Task: estimate the revPBE result for SnGe2N4 (space group No. 11) (remark: doubtful: it includes the strain energy of another functional's geometry).
Answer: mixing energy relative to Sn3N4 and Ge3N4 in the P63/m structure 31.63 meV per atom

Q: What does PBEsol give for demicheleite-(I) (BiSI)?
A: The cell length a is 8.451 angstrom, the b-axis lattice constant is 4.129 angstrom, the unit cell dimension c is 10.28 angstrom, the D_calc is 6.814 g/cm³, the mean nearest-neighbor separation is 2.808 angstrom and the shortest nearest-neighbor distance is 2.611 angstrom.
Experimentally, it has a = 8.516, b = 4.176, c = 10.264 Å (powder, 300 K, synchrotron XRD, on the paper's own axes) and a density of 6.87 g/cm³ (298 K, X-ray).

Task: estimate the HSE06@PBE result for the (10-10) surface of wurtzite AlN (space group P63mc) (16.2 Å film).
Answer: E_vac − E_VBM 6.55 eV
When AlN (P63mc) is measured, the ionisation energy is 9.5 eV (air-exposed epitaxial film, unchanged after sputter and anneal, synchrotron ARUPS).

Q: What does MS2 give for K4Ta3NbS12 (space group No. 160) (remark: doubtful: the cell and its end members may not have kept one structure)?
A: The mixing energy relative to KNbS3 and KTaS3 in the R3m structure is -0.208 meV per atom.